Simulation summary

With r²SCAN, we obtain for cubic CaPd₃S₄ in Pm3̄n, #223 an atomic volume of 18.5 Å³/atom. Calculations on cubic Ti₄Pt₄AlGe₃ in P4̄3m, #215 with r²SCAN yield an atomic volume of 17.6 Å³/atom. With r2SCAN+rVV10, we obtain for Cu3Sn4I in P-3m1 an atomic volume of 22.9 Å³/atom. Calculations on chalcopyrite BeSiAs₂ with r2SCAN+rVV10 yield an atomic volume of 18.8 Å³/atom. Calculations on triclinic CsCa₇W₈O₃₁F in P1, #1 with r2SCANh yield an atomic volume of 13.6 Å³/atom. Calculations on monoclinic LiWO₃ in P2₁/c, #14 with r2SCAN+rVV10 yield an atomic volume of 10.4 Å³/atom. With r²SCAN, we obtain for hexagonal LiTlF₄ in P6₃mc, #186 an atomic volume of 12.8 Å³/atom. Calculations on monoclinic K₂Ti₂O₅ in C2/m, #12 with HSE06 yield an atomic volume of 15.7 Å³/atom. Calculations on monoclinic La₄O₄NF in P2/m, #10 with r²SCAN yield an atomic volume of 17.0 Å³/atom. With r²SCAN, we obtain for tetragonal Cu₂HgSiSe₄ in I4̄2m, #121 an atomic volume of 22.5 Å³/atom. Calculations on tetragonal Ta₂FeOsAl₂ in P4/mmm, #123 with r²SCAN yield an atomic volume of 14.9 Å³/atom. Calculations on tetragonal Mg₁₁Zn₄InS₁₆ in I4/mmm, #139 with r²SCAN yield an atomic volume of 17.6 Å³/atom. Calculations on Sc6S7 in R-3 with r2SCAN+rVV10 yield an atomic volume of 19.0 Å³/atom. With r²SCAN, we obtain for Ba24IrO(BO2)(BO3)7P7 in Cm an atomic volume of 22.6 Å³/atom. Calculations on orthorhombic Zr₃Si₂AsSe₃ in Pmmn, #59 with r²SCAN yield an atomic volume of 19.0 Å³/atom. Calculations on hexagonal LuNiSi in P6₃/mmc, #194 with r²SCAN yield an atomic volume of 16.5 Å³/atom. Calculations on GaI in Cmcm with HSE06+D3 yield an atomic volume of 29.4 Å³/atom. With r²SCAN, we obtain for PbGd15O24 in P-1 an atomic volume of 15.8 Å³/atom. With r²SCAN, we obtain for Co16OsPt15 in P4/mmm an atomic volume of 13.3 Å³/atom. Calculations on monoclinic Ti₉Si₅Te₂ in P2₁/c, #14 with r²SCAN yield an atomic volume of 16.5 Å³/atom. With r2SCAN+rVV10, we obtain for cubic Zn₁₅GeTe₁₆ in I4̄3m, #217 an atomic volume of 28.6 Å³/atom. Calculations on tetragonal KNiZnGa₄ in P4/mmm, #123 with r²SCAN yield an atomic volume of 19.9 Å³/atom. With r²SCAN, we obtain for ZrGa2 in P63/mmc an atomic volume of 17.0 Å³/atom. When ZrGa2 (Cmmm) is measured, the volume is 17.69 Å³/atom (diffraction). With r2SCAN+rVV10, we obtain for Sb2O5 in C2/c an atomic volume of 11.4 Å³/atom. When Sb2O5 (C2/c) is measured, the volume is 11.37 Å³/atom (diffraction).